Computed values

PET-MAD-S 1.6 (machine-learned potential) predicts that monoclinic B4N3P (space group Cm) (ε_biax = -1% in the (001) plane) has a volume of 7 Å^3/atom.
r2SCAN+D3(BJ) predicts that trigonal InGa3Te3S (space group P3m1) (at 1.5 GPa) has a volume of 28 Å^3/atom.
HSEsol gives orthorhombic scandium monogermanide (space group Cmcm) a volume of 19 Å^3/atom.
r2SCAN meta-GGA gives rutile tin dioxide (space group P42/mnm) (ε_biax = -2% in the (110) plane) a volume of 12 Å^3/atom. Experimentally, unstrained SnO2 (P42/mnm) has a volume of 11.92 Å³/atom (diffraction).
SevenNet-l3i5 (machine-learned potential) predicts that cubic barium yttrium oxide (space group Fd-3m) has a volume of 18 Å^3/atom.
r2SCAN meta-GGA predicts that tetragonal TiSi4C5 (space group I-4) has a volume of 11 Å^3/atom.
r2SCAN meta-GGA predicts that tetragonal Si2ClF5 (space group I4mm) has a volume of 21 Å^3/atom.
PET-OMAD-S (machine-learned potential) gives tetragonal SrPd2Si2 (space group I4/mmm) a volume of 18 Å^3/atom.
HSE06 hybrid DFT predicts that tetragonal In2Ga2AlAs5 (space group I-4m2) has a volume of 25 Å^3/atom.
AM05 gives rock-salt InSe (space group Fm-3m) a volume of 25 Å^3/atom.
r2SCAN meta-GGA predicts that orthorhombic Pt5Pd (space group Cmmm) has a volume of 15 Å^3/atom.
OFR2 gives BaRuAs (space group P4/nmm) a volume of 28 Å^3/atom.
r2SCAN meta-GGA predicts that Sr4SbPBr2 (space group I-4m2) has a volume of 34 Å^3/atom.
DFT (PBEsol) predicts that cubic LiScPtSi (space group F-43m) has a volume of 14 Å^3/atom.
PET-MAD-S 1.6 (machine-learned potential) gives trigonal InAl2PN2 (space group P3m1) a volume of 15 Å^3/atom.
r2SCAN meta-GGA gives cubic LiYAuAl (space group F-43m) a volume of 18 Å^3/atom.
PET-OMat-S (machine-learned potential) gives MnGa4 (space group Im-3m) a volume of 18 Å^3/atom.
optB88-vdW gives cubic Ba2ZrSnO6 (space group Fm-3m) a volume of 15 Å^3/atom.
DFT-LDA predicts that monoclinic Cs3Tl2InO6 (space group C2/m) has a volume of 17 Å^3/atom.
DFT (PBEsol) predicts that rhombohedral ordered Mg0.5Zn0.5O (space group R3m) has a volume of 12 Å^3/atom.
PET-OMat-S (machine-learned potential) gives cubic barium aluminum niobate (space group Fm-3m) a volume of 13 Å^3/atom.
GAM predicts that tetragonal Ag2ZnPbSe4 (space group I-4) has a volume of 30 Å^3/atom.
HSE12s predicts that MgSc2SnN4 (space group I-42m) has a volume of 14 Å^3/atom.
PET-OMat-S (machine-learned potential) predicts that HfV2Al3In (space group Fmm2) has a volume of 17 Å^3/atom.